According to SevenNet-l3i5 (machine-learned potential), wurtzite CdTe [P63mc] (+2% biaxial strain in the (11-20) plane) (remark: without LO-TO splitting) has a highest zone-center phonon frequency of 127 cm-1. In the lab, unstrained CdTe (F-43m) shows a highest zone-centre phonon of 141 cm⁻¹ (Raman scattering).
At the DFT (r2SCAN) level, BSi2As [I-42d] ((001) in-plane biaxial strain of -1.5%) (remark: without LO-TO splitting) shows a highest zone-center phonon frequency of 776 cm-1.
At the DFT-PBEsol level, LiCsTeCl6 [P312] (remark: without LO-TO splitting) shows a highest zone-center phonon frequency of 304 cm-1.
At the SevenNet-l3i5 (machine-learned potential) level, GaCoMn2 [F-43m] ((111) in-plane biaxial strain of +2.4%) (remark: without LO-TO splitting) shows a highest zone-center phonon frequency of 226 cm-1.
According to rVV10, Cd3GeI8 [R-3m] ((0001) in-plane biaxial strain of +1%) (remark: without LO-TO splitting) has a highest zone-center phonon frequency of 140 cm-1.
At the DFT (r2SCAN) level, MgBa2 [I4/mmm] (constrained to the Ba2Al lattice) (remark: without LO-TO splitting) shows a highest zone-center phonon frequency of 176 cm-1.
According to MACE-MPA-0 (machine-learned potential), AlNiCo2 [P4/mmm] (pressurized to 3 GPa) (remark: without LO-TO splitting) has a highest zone-center phonon frequency of 323 cm-1.
According to MACE-MPA-0 (machine-learned potential), Heusler AlCo2Ti [Fm-3m] (remark: without LO-TO splitting) has a highest zone-center phonon frequency of 339 cm-1.
According to DFT (r2SCAN), Cu2MgGeSe4 [I-42m] ([001] axis strained uniaxially by +1.5%) (remark: without LO-TO splitting) has a highest zone-center phonon frequency of 293 cm-1.
At the PET-OMat-S+D3(BJ) (machine-learned potential) level, AlGa3As3Sb [R3m] (remark: without LO-TO splitting) shows a highest zone-center phonon frequency of 343 cm-1.
At the DFT-PBEsol level, GdSH [P63/mmc] (remark: without LO-TO splitting) shows a highest zone-center phonon frequency of 1191 cm-1.
According to DFT (r2SCAN), GaAlY6N2 [Fm-3m] (applied [110]–[001] shear of +6.75%) (remark: without LO-TO splitting) has a highest zone-center phonon frequency of 441 cm-1.
At the hybrid DFT (HSE06) level, Ta2NbWRu2 [Cmmm] (remark: without LO-TO splitting) shows a highest zone-center phonon frequency of 243 cm-1.
At the DFT-PBEsol level, RhIrBaO6 [P312] ([0001] axis strained uniaxially by +1%) (remark: without LO-TO splitting) shows a highest zone-center phonon frequency of 677 cm-1.
At the PET-OMat-S (machine-learned potential) level, Ga2PdCaSi [I4mm] (remark: without LO-TO splitting) shows a highest zone-center phonon frequency of 337 cm-1.
At the DFT (r2SCAN) level, SnTi2CaSrO8 [Cm] (remark: without LO-TO splitting) shows a highest zone-center phonon frequency of 683 cm-1.
At the rev-vdW-DF2 level, B2AsN [P-4m2] ((001) in-plane biaxial strain of +1%) (remark: without LO-TO splitting) shows a highest zone-center phonon frequency of 826 cm-1.
At the DFT (r2SCAN) level, TaNaLi2S4 [P-42m] (remark: without LO-TO splitting) shows a highest zone-center phonon frequency of 451 cm-1.
At the MACE-MPA-0 (machine-learned potential) level, TaAlPb2O6 [Pmm2] (remark: without LO-TO splitting) shows a highest zone-center phonon frequency of 672 cm-1.
According to DFT (r2SCAN), Al3RhCo2 [Cmmm] (remark: without LO-TO splitting) has a highest zone-center phonon frequency of 393 cm-1.
According to DFT (r2SCAN), IrLiRb2I6 [P-3m1] (pressurized to 1 GPa) (remark: without LO-TO splitting) has a highest zone-center phonon frequency of 256 cm-1.
According to DFT-PBEsol, Al2CuPd [Fm-3m] (remark: without LO-TO splitting) has a highest zone-center phonon frequency of 288 cm-1.
According to DFT-PBEsol, Ni2As [Immm] (remark: without LO-TO splitting) has a highest zone-center phonon frequency of 284 cm-1.
At the DFT (r2SCAN) level, Si3CGe2 [I-4m2] ([110] axis strained uniaxially by -1.2%) (remark: without LO-TO splitting) shows a highest zone-center phonon frequency of 593 cm-1.
At the DFT (r2SCAN) level, chalcopyrite magnesium silicon phosphide ([110] axis strained uniaxially by -1%) (remark: without LO-TO splitting) shows a highest zone-center phonon frequency of 482 cm-1.
At the EAM (force field) level, Ti3WPd2 [Cmmm] (at 1.5 GPa) (remark: doubtful: it relaxed to a cell whose proportions differ from the given one's by over 8%; without LO-TO splitting) shows a highest zone-center phonon frequency of 261 cm-1.
At the PET-OMat-S (machine-learned potential) level, Ga3Ru4Mn [R-3m] (constrained to the MnCo4Ga3 lattice) (remark: without LO-TO splitting) shows a highest zone-center phonon frequency of 309 cm-1.
At the DFT (r2SCAN) level, MgCdSTe [Pmm2] ((100) in-plane biaxial strain of -2.25%) (remark: without LO-TO splitting) shows a highest zone-center phonon frequency of 340 cm-1.
At the PET-MAD-S 1.6+D3(BJ) (machine-learned potential) level, ThZnBr6 [C2/m] (remark: without LO-TO splitting) shows a highest zone-center phonon frequency of 203 cm-1.
At the PET-OMat-S (machine-learned potential) level, MnAu5 [P-62m] (+4.5% shear strain between [0001] and [1-100]) (remark: without LO-TO splitting) shows a highest zone-center phonon frequency of 159 cm-1.
According to MACE-MPA-0 (machine-learned potential), MoTiRu2Si4 [Pm] (remark: without LO-TO splitting) has a highest zone-center phonon frequency of 390 cm-1.
At the SevenNet-l3i5 (machine-learned potential) level, IrLu2MgO6 [R-3] (remark: without LO-TO splitting) shows a highest zone-center phonon frequency of 663 cm-1.